formula	symmetry	theory	superconducting transition temperature from isotropic Eliashberg theory [K]	experiment
MgAl2	Fd-3m	isotropic Eliashberg theory in PBEsol	1.0	-
Cu2Be	I4/mmm	isotropic Eliashberg theory in PBEsol	0.0	-
AuCu3-type LuGa3	-	isotropic Eliashberg theory in PBEsol	1.5	superconducting temperature 2.3 K
cubic Laves phase SrPt2	-	isotropic Eliashberg theory in PBEsol	0.9	superconducting temperature 0.7 K (C15)
Nb3Bi2	I4/mmm	isotropic Eliashberg theory in PBEsol	1.0	-
BaMg2	Fd-3m	isotropic Eliashberg theory in PBEsol	4.6	-
RhH2	P63mc, hexagonal	isotropic Eliashberg theory in PBEsol	0.1	-
Zr3Ga	Pm-3m	isotropic Eliashberg theory in PBEsol	0.5	-
CuS2	Pa-3, cubic	isotropic Eliashberg theory in PBEsol	1.4	superconducting temperature 1.5 K (by resistivity and heat capacity, on a single crystal)
Ba2AgAu	Amm2, orthorhombic	isotropic Eliashberg theory in PBEsol	0.0	-
HP-LaPdSn	-	isotropic Eliashberg theory in PBEsol	0.0	-
Th2CN	R-3m, rhombohedral	isotropic Eliashberg theory in PBEsol	2.3	-
HfAu4	I4/m, tetragonal	isotropic Eliashberg theory in PBEsol	0.0	-
La3Lu	Pm-3m, cubic	isotropic Eliashberg theory in PBEsol	4.8	-
CaRhH2	P4/mmm, tetragonal	isotropic Eliashberg theory in PBEsol	0.0	-
Cd6In5	P4/mmm, tetragonal	isotropic Eliashberg theory in PBEsol	2.1	-